Calculated properties

We ran DFT-r2SCAN on TiZrW2C4 (P2/m) and found that its elastic Debye temperature is 673.9 K. We ran DFT-PBEsol on monoclinic Ag₂AuIn₄ (C2/m) (in the unit cell of Pd₂AuIn₄) and found that its calculated band gap is 0.00 eV. When tetragonal PbCuSeF (P4/nmm) is calculated with DFT-PBEsol (remark: without LO-TO splitting), the highest zone-center phonon frequency is 243 cm⁻¹. We ran Stillinger-Weber (force field) on Hg3Zn3S4Se2 (P3m1) (+0.75% uniaxial strain along [11-20]) and found that its energy relative to the unstrained cell is 0.308 meV/atom and its uniaxial stress, positive in tension is 0.563 GPa. We ran DFT-r2SCAN on trigonal Mg₂Au₂AsSb (P3m1) and found that its density of states within about 0.2 eV of the Fermi level is 0.175 states/eV per atom. We ran DFT-PBEsol on monoclinic Mg₂Ru₃O₈ (C2/m) (remark: doubtful) and found that its net magnetic moment is 0.17 μB per atom. When ZnSnO3 (I4/mcm) is calculated with M06-2X, the calculated band gap is 5.50 eV. Experimentally, ZnSnO3 (R-3) has a band gap of 3.7 eV (powder, optical absorption). When orthorhombic HfZrO₂Se₂ (Pmm2) is calculated with GW (G0W0 from PBE), the calculated smallest direct gap is 1.623 eV. When orthorhombic SrMg₂Pd (Cmcm) is calculated with PET-OMat-S (machine-learned potential), the volume is 25.7 Å³ per atom. When stannite Cu₂HgSnSe₄ (I-42m) is calculated with AM05, the volume is 25.1 Å³ per atom. Measurements on Cu2HgSnSe4 (I-42m) find a volume of 24.25 Å³/atom (diffraction). When rhombohedral Na₄BaAs₂ (R-3m) is calculated with r2SCAN+rVV10 (remark: doubtful: it includes the strain energy of another functional's geometry), the formation energy is -0.76 eV per atom. When monoclinic Rh₆AgCu (C2/m) is calculated with SevenNet-0 (machine-learned potential), the volume is 14.4 Å³ per atom. We ran DFT-HSE06 on orthorhombic InB₃N₄ (Amm2) (+1.5% equibiaxial strain in (010)) and found that its longest distance from N to its first shell of neighbours is 1.506 Å and its strain normal to the (010) plane is -1.435 %. We ran SevenNet-0 (machine-learned potential) on cubic K₂NaUF₆ (Fm-3m) and found that its formation energy is -2.97 eV per atom. When monoclinic Sn₃Pb₃S₂Te₄ (Pm) is calculated with DFT (LDA) (remark: doubtful: the gap is so narrow that the bands may be crossed or inverted), the calculated band gap is 0.05 eV. When C6H2Cl2O4 (P21/c) (at 3 GPa) is calculated with rVV10 (remark: without LO-TO splitting), the highest zone-center phonon frequency is 3001 cm⁻¹. When C10H12P2O8S2 (P-1) is calculated with HSE06+D3(BJ), the calculated band gap is 4.30 eV. We ran DFT-PBEsol on monoclinic CoMnS₃ (P2₁/m) and found that its density of states within about 0.2 eV of the Fermi level is 0.460 states/eV per atom, its spin polarisation near the Fermi level is -20.28 % and its largest spin moment on one atom is 2.236 μB. We ran rev-vdW-DF2 on monoclinic Ti₅S₄Se₆ (C2/m) (C2/m chemical order, 23% hetero-pairs) and found that its formation energy is -1.28 eV per atom. We ran vdW-DF-C09 on monoclinic In₈P₃Sb₅ (Cm) (Cm chemical order, 46% hetero-pairs) (remark: doubtful: it includes the strain energy of another functional's geometry) and found that its energy relative to the Cm order with 54% unlike pairs is 14.42 meV/atom. When hexagonal Fr₂ZnCdAs₂ (P-6m2) (+0.5% equibiaxial strain in (0001)) is calculated with r2SCAN+D4+SOC, the volume is 33.9 Å³ per atom. When Ti4Ni2Si3Ge (Amm2) is calculated with DFT-PBEsol, the density of states within about 0.2 eV of the Fermi level is 0.596 states/eV per atom. When monoclinic C₃H₅ClN₂S (P2₁/c) is calculated with DFT (LDA), the calculated band gap is 3.99 eV. When alpha-Bi₂O₃ (+3% equibiaxial strain in (001)) is calculated with DFT-r2SCAN, the calculated band gap is 2.71 eV. In experiments on unstrained Bi2O3 (P21/c), the band gap is 2.8 eV (approximate). We ran SevenNet-l3i5 (machine-learned potential) on trigonal Rb₃ClBr₂ (P-3m1) and found that its elastic constant C44 is 7.96 GPa, its Poisson's ratio (Hill average) is 0.307, its longitudinal speed of sound in a polycrystal is 2.239 km/s, its transverse speed of sound in a polycrystal is 1.181 km/s and its elastic Debye temperature is 113.8 K. When triclinic C₁₀H₆Cl₂N₂O₄ (P-1) (+1% equibiaxial strain in (001)) is calculated with r2SCAN+D3(BJ), the longest distance from Cl to its first shell of neighbours is 1.723 Å. We ran optB88-vdW on rhombohedral NbMoN₂ (R-3m) (9 GPa) and found that its density of states within about 0.2 eV of the Fermi level is 0.675 states/eV per atom and its mean Fermi velocity is 5.177 10⁵ m/s. We ran DFT-PBEsol on hexagonal V₃Nb₃Ge₂Si (P-62m) (10 GPa) and found that its net magnetic moment is 0.16 μB per atom. When In4BPAs4 (Imm2) is calculated with DFT-r2SCAN, the density of states within about 0.2 eV of the Fermi level is 0.044 states/eV per atom. We ran DFT-HSE06 on tetragonal TiSiO₄ (I4₁/a) (uniaxial strain ∥ [110]: +1.5%) and found that its calculated smallest direct gap is 4.138 eV. When cubic Hf₂Pt₆C (Fm-3m) is calculated with DFT-HSE06 (remark: doubtful: it includes the strain energy of another functional's geometry), the formation energy is -0.56 eV per atom. When hexagonal ZrNi₇ (P-6m2) (in the unit cell of NbNi₇) is calculated with DFT-r2SCAN, the elastic constant C13 is 170.5 GPa, the elastic constant C33 is 367.8 GPa, the elastic constant C44 is 62.47 GPa, the largest spin moment on one atom is 0.624 μB, the Poisson's ratio (Hill average) is 0.367 and the longitudinal speed of sound in a polycrystal is 5.883 km/s.